In the lab, unstrained MoTe2 (2H, P63/mmc) shows a band gap of 1.0 eV. Calculations on 2H-MoTe₂ (space group No. 194) (+2% biaxial strain in the (0001) plane) with PBE0@PBE yield a calculated widest gap near the Fermi level of 1.655 eV and a calculated gap between filled and empty levels of 1.655 eV. With SCAN, we obtain for monoclinic GeSi₅ (space group No. 8) a calculated widest gap near the Fermi level of 0.608 eV and a calculated gap between filled and empty levels of 0.608 eV. Calculations on orthorhombic MgO₄SiZn (space group No. 74) with r²SCAN+rVV10 yield a calculated widest gap near the Fermi level of 3.867 eV and a calculated gap between filled and empty levels of 3.867 eV. When In0.5Ga0.5N (alloy, wurtzite, P63mc) is measured, the band gap is 1.75 eV (film, 295 K, optical absorption). With PBE+D3, we obtain for monoclinic ordered In₀.₅Ga₀.₅N (space group No. 8) a calculated widest gap near the Fermi level of 0.503 eV and a calculated gap between filled and empty levels of 0.503 eV. With WC, we obtain for a substitutional vanadium impurity at the tungsten site in rhombohedral Li₂O₆TiW (space group No. 146) (1/4 substitution) a calculated widest gap near the Fermi level of 2.649 eV and a calculated gap between filled and empty levels of 0.000 eV. As measured, Cd0.5Zn0.5Se (alloy, F-43m) has a band gap of 2.1 eV (experimental value quoted from Adachi's 2009 compilation). With DFT-PBE, we obtain for rhombohedral ordered Cd₀.₅Zn₀.₅Se (space group No. 160) a calculated widest gap near the Fermi level of 0.598 eV and a calculated gap between filled and empty levels of 0.598 eV. As measured, undoped SSr (Fm-3m) has a band gap of 4.1 eV (298 K). With vdW-DF-C09, we obtain for a substitutional chlorine impurity at the sulfur site in rock-salt SSr (1/16 substitution) a calculated widest gap near the Fermi level of 2.520 eV and a calculated gap between filled and empty levels of 0.000 eV. With HSE03, we obtain for rhombohedral ordered WS₁.₅Se₀.₅ (space group No. 160) a calculated widest gap near the Fermi level of 1.188 eV and a calculated gap between filled and empty levels of 1.188 eV. Measurements on BaTiO3 (P4mm) find a band gap of 3.3 eV (n-type). Calculations on a neutral Ti vacancy in BaTiO3 (space group Amm2) (under -2.4% of biaxial strain in the (001) plane, 30-atom cell) with DFT-PBE yield a calculated widest gap near the Fermi level of 2.434 eV and a calculated gap between filled and empty levels of 0.000 eV. Calculations on tetragonal ordered Sc₀.₅Al₀.₅N (space group No. 123) with r²SCAN+rVV10 yield a calculated widest gap near the Fermi level of 1.103 eV and a calculated gap between filled and empty levels of 1.103 eV. With r²SCANh, we obtain for Cu substituting for Zn in Mg2CdZnO4 (space group P4mm) (1 in 4) (remark: doubtful) a calculated widest gap near the Fermi level of 1.536 eV. With DFT-PBE, we obtain for rhombohedral ordered Sc₀.₈In₀.₂N (space group No. 166) a calculated widest gap near the Fermi level of 0.501 eV and a calculated gap between filled and empty levels of 0.501 eV. In experiments on undoped NbO4Y (monoclinic fergusonite, C2/c), the band gap is 4.55 eV (powder, UV-vis diffuse reflectance). Calculations on a substitutional titanium impurity at the yttrium site in monoclinic NbO₄Y (space group No. 13) (1/4 substitution) with LDA+U yield a calculated widest gap near the Fermi level of 1.613 eV and a calculated gap between filled and empty levels of 1.448 eV. Calculations on trigonal ordered Hf₀.₅Zr₀.₅S₂ (space group No. 164) with DFT-HSE06 yield a calculated widest gap near the Fermi level of 1.459 eV and a calculated gap between filled and empty levels of 1.459 eV. With DFT-r2SCAN, we obtain for orthorhombic ordered Ga₀.₆Al₀.₄As₀.₈Sb₀.₂ (space group No. 44) a calculated widest gap near the Fermi level of 0.800 eV and a calculated gap between filled and empty levels of 0.800 eV. Calculations on Hg substituting for In in Cu2InGaO4 (space group P-3m1) (1 in 4) with DFT-PBE yield a calculated widest gap near the Fermi level of 0.297 eV and a calculated gap between filled and empty levels of 0.000 eV.